DFT results

PBEsol predicts that VRh$_4$Pt$_4$ (No. 139) (remark: without LO-TO splitting) has a highest-frequency Γ mode without LO–TO splitting of 249 1/cm. HSE06 predicts that Cs$_4$KCuO$_2$Te (No. 123) has a volume of 36 Å3/atom. HSE06 gives a (100)-oriented film of FeRh$_2$Ge (ca. 8 Å thick, in the ordered crystal's own setting, outermost Fe sites occupied by Co) (remark: doubtful) a WF of 4.5 eV. r2SCAN predicts that a neutral Hf-on-Ir antisite in Hf2IrAl3 (R-3m) (24-atom cell, from the pure elements) has an energy of formation of 3.1 eV. r2SCAN predicts that Si on the Ge site (Si$_\text{Ge}$) (9-fold site) in BaPd$_6$Ge$_4$ (No. 187) (sublattice concentration 1/12) has a lattice parameter a of 7.268 Å, a lattice constant c of 4.138 Å, an average bond length at the dopant site (9 nearest neighbors) of 2.546 Å and a ΔV$_{atom}$/V$_{atom}$ of -0.596 %. In the lab, bulk In3GaAs4 (alloy, F-43m) shows a band gap of 0.57 eV (13 K, photoluminescence). rev-vdW-DF2 predicts that In$_3$GaAs$_4$ (11$\bar{2}$0) (No. 156) (slab thickness = 10.5 Å) has a computed minimum vertical band gap of 0.758 eV. PBEsol gives NbTa$_4$Mo (No. 2) a density of states within about 0.4 eV of the Fermi energy of 1.050 states/eV per atom. r2SCAN gives the (100) surface of Cd3Hg2S4Se (I-4m2) (6.3 Å film) a conduction band minimum below the vacuum level of 4.3 eV. HISS predicts that SrHN (No. 107) has a computed energy gap of 3.7 eV. PBEsol predicts that the (110) surface of Ta3Mo (Imma) (7.9 Å film) has a WF of 4.0 eV. r2SCAN+SOC gives Zn on the Ga site (Zn$_\text{Ga}$) in Sc$_6$Ga$_2$N (No. 225) (sublattice concentration 1/8) a substitution energy of 0.8 eV. r2SCAN+D4 predicts that a neutral vacant Na site (Va$_\text{Na}$) in CsNa$_2$CuO$_2$ (No. 139) (30 atoms per supercell) has a total magnetization of the cell of 1 Bohr magnetons and a maximum local spin moment of 0.099 Bohr magnetons. r2SCAN gives BaCaZn (110) (No. 123) (slab thickness = 8.2 Å) an average nearest-neighbor distance ⟨d$_{NN}$⟩ of 3.229 Å, a slab thickness d between the centres of the outermost atoms of 6.020 Å and a shortest interatomic distance d$_{min}$ of 3.076 Å. r2SCAN+D4 predicts that a neutral Al vacancy (site 2 of 3) in In2Al3PSb4 (Imm2) (50-atom cell) (remark: doubtful: the moment doesn't fit the electron count, so bands are partly filled on this k-mesh) has a total magnetization of the cell of 1.25 Bohr magnetons and a maximum local spin moment of 0.195 Bohr magnetons. PBEsol gives MoPt$_2$ (110) (No. 71) (slab thickness = 13.5 Å) a WF of 5.3 eV. r2SCAN predicts that the (010) surface of MgCdTe2 (C2/m) (4.2 Å film) has a surface energy σ of 0.3 J m-2. r2SCAN+D3(BJ)-ATM predicts that the (010) surface of GaAl2PSb2 (Cm) (8.4 Å film) has a conduction band minimum below the vacuum level of 4.1 eV. PET-OMat-S (machine-learned potential) predicts that Cr$_8$Ni (No. 12) has a volume of 12 Å3/atom. PBEsol gives a neutral Rh-on-Hf antisite (Rh$_\text{Hf}$) in HfIrRh$_2$ (No. 123) (relative to the pure elements, supercell of 32 atoms) an energy of formation of 3.4 eV. HSE06 gives Zr$_3$Au$_2$Zn$_4$ (001) (No. 12) (slab thickness = 14.0 Å) a computed energy gap of 0.0 eV. PBEsol gives Ag$_2$Al$_2$SSe$_3$ (No. 5) a min. optical phonon freq. at Γ (imag. as negative) of 23.43 1/cm. r2SCAN+rVV10 gives a neutral Sr vacancy (site 2 of 2) in Sr3MnN3 (Cmcm) (28-atom cell, from the pure elements) (remark: doubtful: it includes the strain energy of another functional's geometry) an energy of formation of 2.7 eV. r2SCAN+SOC gives ScIrCoIn (110) (No. 216) (slab thickness = 4.4 Å) a net spin moment of 0.4 μ_B/atom. r2SCAN+D3(BJ) predicts that In$_3$P$_2$As (100) (No. 5) (slab thickness = 12.6 Å) has a valence band maximum below the vacuum level of 5.3 eV. HSE06 predicts that TiRu4Ge3 (I4/mmm) has a density of states within about 0.2 eV of the Fermi energy of 0.118 states/eV per atom. rev-vdW-DF2 gives PtPdNi$_2$Ge$_4$ (No. 6) a density of states within about 0.4 eV of the Fermi energy of 0.313 states/eV per atom. vdW-DF-cx predicts that Ga on the Al site (Ga$_\text{Al}$) (next to 10 Al and 3 Co) in Co$_2$Al$_5$ (No. 194) (sublattice concentration 1/20) has a density of states within about 0.4 eV of the Fermi energy of 0.282 states/eV per atom. MACE-MPA-0 (machine-learned potential) predicts that SnGeTe$_3$ (010) (No. 46) (slab thickness = 12.6 Å) has a surface energy σ of 0.1 J m-2. HSE06 predicts that a neutral vacant F site (Va$_\text{F}$) (site 2 of 3) in K$_3$Ag$_2$F$_7$ (No. 68) (24 atoms per supercell) has a density of states within about 0.4 eV of the Fermi energy of 0.215 states/eV per atom. r2SCAN predicts that a neutral As-on-Ga antisite (site 2 of 3) in InGa3Al4As8 (Pm) (32-atom cell) has an avg. 1NN radial relaxation around the defect (+ outward, − inward) of 0.130 Å and a maximum atomic displacement in the host lattice of 0.504 Å. SG4 gives K$_2$HOBr (No. 11) a volume of 23 Å3/atom. PBEsol gives K on the Ba site (K$_\text{Ba}$) in BaMgSnAs$_2$ (No. 9) (sublattice concentration 1/6) a density of states within about 0.4 eV of the Fermi energy of 0.145 states/eV per atom.